According to a learned potential, on a structure that the potential relaxed and DFT didn't, Y2Fe (space group I4/mcm, #140) has a volume by a learned potential, on a structure that it relaxed and DFT didn't of 24.21 Å³ per atom, a formation energy by a learned potential, on a structure that it relaxed and DFT didn't of 0.113 eV per atom and an energy above rivals by a learned potential, on a structure that it relaxed and DFT didn't of 129 meV per atom.
At the a learned potential, on a structure that the potential relaxed and DFT didn't level, DyIr3Sn2 (space group P6/mmm) shows a volume by a learned potential, on a structure that it relaxed and DFT didn't of 19.13 Å³ per atom, a formation energy by a learned potential, on a structure that it relaxed and DFT didn't of -0.415 eV per atom and an energy above rivals by a learned potential, on a structure that it relaxed and DFT didn't of 199 meV per atom.
At the a learned potential, on a structure that the potential relaxed and DFT didn't level, Rb2Au2Pb (space group I41/amd, #141) shows a volume by a learned potential, on a structure that it relaxed and DFT didn't of 38.99 Å³ per atom, a formation energy by a learned potential, on a structure that it relaxed and DFT didn't of -0.046 eV per atom and an energy above rivals by a learned potential, on a structure that it relaxed and DFT didn't of 165 meV per atom.
At the a learned potential, on a structure that the potential relaxed and DFT didn't level, NaCoGeO4 (space group Pm, #6) shows a volume by a learned potential, on a structure that it relaxed and DFT didn't of 9.20 Å³ per atom, a formation energy by a learned potential, on a structure that it relaxed and DFT didn't of -1.731 eV per atom and an energy above rivals by a learned potential, on a structure that it relaxed and DFT didn't of 73 meV per atom.
According to a learned potential, on a structure that the potential relaxed and DFT didn't, dilithium peroxide (space group Cmce, #64) has a volume by a learned potential, on a structure that it relaxed and DFT didn't of 8.50 Å³ per atom, a formation energy by a learned potential, on a structure that it relaxed and DFT didn't of -1.593 eV per atom and an energy above rivals by a learned potential, on a structure that it relaxed and DFT didn't of 51 meV per atom. In experiments on Li2O2 (P63/mmc), the formation enthalpy is -151.7 kcal/mol (298 K). In experiments on LiO (P63/mmc), the volume is 8.47 Å³/atom (diffraction).
According to a learned potential, on a structure that the potential relaxed and DFT didn't, ordered MnNiAs0.5P0.5 (space group P-4m2, #115) has a volume by a learned potential, on a structure that it relaxed and DFT didn't of 14.16 Å³ per atom, a formation energy by a learned potential, on a structure that it relaxed and DFT didn't of -0.383 eV per atom and an energy above rivals by a learned potential, on a structure that it relaxed and DFT didn't of 126 meV per atom.
At the a learned potential, on a structure that the potential relaxed and DFT didn't level, Dy4Ir7Sn6 (space group Im-3m, #229) shows a volume by a learned potential, on a structure that it relaxed and DFT didn't of 19.18 Å³ per atom, a formation energy by a learned potential, on a structure that it relaxed and DFT didn't of -0.803 eV per atom and an energy above rivals by a learned potential, on a structure that it relaxed and DFT didn't of -55 meV per atom.
According to a learned potential, on a structure that the potential relaxed and DFT didn't, Li4GeO4 (space group P-421c) has a volume by a learned potential, on a structure that it relaxed and DFT didn't of 9.08 Å³ per atom, a formation energy by a learned potential, on a structure that it relaxed and DFT didn't of -2.200 eV per atom and an energy above rivals by a learned potential, on a structure that it relaxed and DFT didn't of 83 meV per atom. In experiments on Li4GeO4 (Cmcm), the volume is 9.60 Å³/atom (diffraction).
According to a learned potential, on a structure that the potential relaxed and DFT didn't, MoMnCo4Ga2 (space group P4/mmm) has a volume by a learned potential, on a structure that it relaxed and DFT didn't of 12.21 Å³ per atom, a formation energy by a learned potential, on a structure that it relaxed and DFT didn't of -0.211 eV per atom and an energy above rivals by a learned potential, on a structure that it relaxed and DFT didn't of 21 meV per atom.
According to a learned potential, on a structure that the potential relaxed and DFT didn't, LiRuZnSn (space group F-43m) has a volume by a learned potential, on a structure that it relaxed and DFT didn't of 15.02 Å³ per atom, a formation energy by a learned potential, on a structure that it relaxed and DFT didn't of -0.229 eV per atom and an energy above rivals by a learned potential, on a structure that it relaxed and DFT didn't of 46 meV per atom.
According to a learned potential, on a structure that the potential relaxed and DFT didn't, BaBi2NiOsO9 (space group P21) has a volume by a learned potential, on a structure that it relaxed and DFT didn't of 13.44 Å³ per atom, a formation energy by a learned potential, on a structure that it relaxed and DFT didn't of -1.392 eV per atom and an energy above rivals by a learned potential, on a structure that it relaxed and DFT didn't of 30 meV per atom.
At the a learned potential, on a structure that the potential relaxed and DFT didn't level, NaAgI2O6 (space group P-3, #147) shows a volume by a learned potential, on a structure that it relaxed and DFT didn't of 17.72 Å³ per atom, a formation energy by a learned potential, on a structure that it relaxed and DFT didn't of -0.555 eV per atom and an energy above rivals by a learned potential, on a structure that it relaxed and DFT didn't of 124 meV per atom.